Calculated properties

formula; symmetry; system; method; remark; result; measured
orthorhombic perovskite YInO3; -; +3% biaxial strain in the (001) plane; CHGNet 0.3.0+D3(BJ) (machine-learned potential); -; atomic volume 13.5 A^3/atom; unstrained YInO3 (P63cm): volume 13.86 Å³/atom (diffraction)
In3Al4P7; R3m; +1.2% uniaxial strain along [1-100]; PBEsol; -; low-frequency dielectric constant 11.8; -
InAl; P21/m; on the lattice of InSn; r2SCAN; -; "density of states within about 0.2 eV of the Fermi energy 0.447 states/eV per atom; ⟨v_F⟩ 10.08 10⁵ m/s; isotropically averaged Drude plasma energy 8.326 eV; ρ × λ (directional average) 8.912 10⁻¹⁶ Ω m²"; -
YPdIn; P-62m; -; AM05; -; atomic volume 21.1 A^3/atom; -
Ta2V3C2N3; P-6m2; -; PBEsol; -; "lowest q = 0 optical phonon frequency ν_opt (minus sign if imaginary) 79.75 1/cm; phonon-induced electrical resistivity parallel to the basal plane at 300 K 29.10 micro-ohm cm; c-axis electron-phonon resistivity at 300 K 392.3 micro-ohm cm; total EPC strength λ 0.471; electron mean free path at 300 K 3.517 nm"; -
MgZrIrIn; F-43m; +3% biaxial strain in the (001) plane, other dimensions held; LDA; -; "E(ε) − E(0) 27.80 meV atom⁻¹; average in-plane stress (tensile positive) 8.146 GPa"; -
cubic Laves phase HfV2; -; -; PBEsol+DMFT; -; "maximum long-time d-shell magnetic moment in the paramagnetic phase 0.512 μB; largest instantaneous d-shell magnetic moment 1.962 μB; quasiparticle mass enhancement 1.319"; -
HfTaNb; P3m1; -; PBEsol; -; bulk elastic modulus 159 GPa; -
chalcopyrite CuInSe2; I-42d; -; PET-OMat-S (machine-learned potential); -; "mean phonon thermal conductivity κ_ph at a temperature of 300 K 5.511 W m⁻¹ K⁻¹; phonon thermal conductivity κ_ph in the plane normal to c at 300 K 5.563 W m⁻¹ K⁻¹; c-axis κ_lat at 300 K 5.407 W m⁻¹ K⁻¹; isotropic average of the lattice thermal conductivity tensor at 300 K in the absence of isotopic disorder 5.537 W m⁻¹ K⁻¹"; thermal conductivity 0.086 W/(cm K) (273 K), thermal conductivity 3.7 W/(m K) (298 K), thermal conductivity 0.086 W/(cm K), or 8.6 W/(m K) (chalcopyrite)
Cd4ZnSTe4; R3m; -1.5% biaxial strain in the (11-20) plane; Stillinger-Weber (force field); -; lowest q = 0 optical phonon frequency ν_opt (minus sign if imaginary) 32.04 1/cm; -
Ga3As2Sb; Cm; -; r2SCAN; -; "cell length a 17.92 angstrom; lattice parameter b 4.124 angstrom; c-axis length 8.254 angstrom; mass density 5.379 g cm⁻³; mean distance to the closest neighbouring atom 2.484 angstrom; β (conventional cell) 103.3 degrees"; -
ScAgTe2; P-421m; -; r2SCAN; -; E_form -0.93 eV per atom; -
PbZrO3; R3c; -; PBEsol; -; bulk elastic modulus 113 GPa; PbZrO3 (orthorhombic perovskite, Pbam): bulk modulus 154 GPa
PtAu2Cu; Cmmm; -; MS2; -; E_form -0.02 eV per atom; -
InGa3Te3S; P3m1; at 2 GPa; HSE06+D3; -; atomic volume 27.8 A^3/atom; -
Ti4ZnC2S; P-6m2; on the lattice of V4ZnC2S; PBEsol; -; bulk resistivity at room temperature 36.7 micro-ohm cm; -
ZrAuCuIn; F-43m; -; HSE03; -; "stiffness matrix element C44 66.49 GPa; Poisson's ratio ν_H in the Hill approximation 0.362"; -
RhNi7; Fm-3m; -; HSE06; -; atomic volume 11.7 A^3/atom; -
ZnCdSn2P3As; P1; +2% biaxial strain in the (001) plane; r2SCAN; without LO-TO splitting; highest phonon wavenumber at q = 0 (without LO–TO splitting) 336 1/cm; -
SnSe2; R-3m; -; rVV10; -; atomic volume 27.6 A^3/atom; SnSe2 (P-3m1): volume 25.74 Å³/atom (diffraction)
Na2YBiTe4; P2/m; -; WC; -; E_form -0.96 eV per atom; -
Mg3IrGa3Ge2; P-62m; -; PBEsol; -; bulk elastic modulus 81 GPa; -
Li2HgSnTeSe3; Cm; -; AM05; doubtful: it includes the strain energy of another functional's geometry; E_form -0.62 eV per atom; -
Ti2Ru3Sn; P-3m1; -; PBEsol; -; atomic volume 14.8 A^3/atom; -